First-principles data

We ran PBEsol on VPd3 (space group P63/mmc) and found that its calculated band gap is 0.00 eV.

We ran PBEsol on NiPt$_4$Fe$_5$ (space group P4/mmm, no. 123) (uniaxial strain ∥ [001]: +0.75%) and found that its lattice constant a is 2.653 Å, its lattice constant c is 18.44 Å, its density is 14.31 g/cm³, its mean distance to the nearest neighbour is 2.606 Å, its shortest distance from Fe to its first shell of neighbours is 2.498 Å and its longest distance from Fe to its first shell of neighbours is 2.667 Å.

We ran r2SCAN+D3(BJ) on titanium ditelluride (space group P6$_3$mc, no. 186) (at the lattice parameters of ZrTe$_2$) and found that its mean distance to the nearest neighbour is 2.816 Å and its mean distance from the Ti site to its 6 nearest neighbours is 2.817 Å.

When WTiZrTe$_6$ (space group P312, no. 149) is calculated with HSE06, the calculated band gap is 0.00 eV.

We ran HSE06 on In$_5$Cu$_2$Ag (space group Cm, no. 8) ((001) biaxial strain, ε$_∥$ = -2.4%, ε$_⊥$ = 0) and found that its calculated band gap is 0.00 eV.

When VTiHfN$_4$ (space group Cmc2$_1$, no. 36) is calculated with PET-OMat-S (machine-learned potential), the bulk modulus is 197 GPa.

We ran PET-OMat-S (machine-learned potential) on Ga$_3$Zn$_5$La$_2$ (space group P$\bar{4}$m2, no. 115) (remark: without LO-TO splitting) and found that its highest zone-center phonon is 214 cm⁻¹.

We ran r2SCAN+D3(BJ) on Sn$_3$Hf$_2$Te$_{10}$ (space group C2/m, no. 12) and found that its mean distance from the Te site to its 3 nearest neighbours is 2.931 Å.

When unstrained C6H4F8N2O6 (P-1) is measured, the volume is 11.69 Å³/atom (293 K, diffraction). We ran rVV10 on C$_6$H$_4$F$_8$N$_2$O$_6$ (space group P$\bar{1}$, no. 2) (uniaxial strain ∥ [100]: -0.5%) and found that its volume is 10.4 Å³ per atom.

We ran PBEsol on AgCuCoSn (space group Pmmm) (+3% shear strain between [010] and [100]) (remark: without LO-TO splitting) and found that its highest zone-center phonon is 225 cm⁻¹.

When MnFe2Co4Pt2 (space group P3m1) (+1% biaxial strain in the (0001) plane) is calculated with r2SCAN, the density of states within about 0.2 eV of the Fermi level is 0.750 states/eV per atom, the spin polarisation near the Fermi level is -57.06 % and the largest spin moment on one atom is 3.302 μB.

When MoCo3NiSi7 (space group Pmm2) is calculated with PET-OMat-S (machine-learned potential), the volume is 13.3 Å³ per atom.

We ran MS-PBEl on ordered MgZr$_{0.5}$Ti$_{0.5}$N$_2$ (space group P2/m, no. 10) (remark: doubtful) and found that its electron effective mass is 0.41 electron masses.

When CoCaSb$_2$ (space group P4/nmm, no. 129) is calculated with PBEsol+SOC, the density of states within about 0.2 eV of the Fermi level is 0.534 states/eV per atom, the largest spin moment on one atom is 0.588 μB and the largest orbital moment on one atom, in size is 0.044 μB.

When ruthenium diselenide (space group P6$_3$/mmc, no. 194) is calculated with rev-vdW-DF2, the density of states within about 0.2 eV of the Fermi level is 1.004 states/eV per atom, the shear modulus (Hill average) is 17.49 GPa, the Young's modulus (Hill average) is 47.03 GPa, the energy relative to the pyrite structure is 323.6 meV/atom and the Poisson's ratio (Hill average) is 0.344.

We ran PBEsol+DMFT on CoSr$_2$H$_5$ (space group I4mm, no. 107) (at the lattice parameters of Sr$_2$IrH$_5$) and found that its largest lasting moment of a d shell in the paramagnet is 0.136 μB and its largest instantaneous moment of a d shell is 1.228 μB.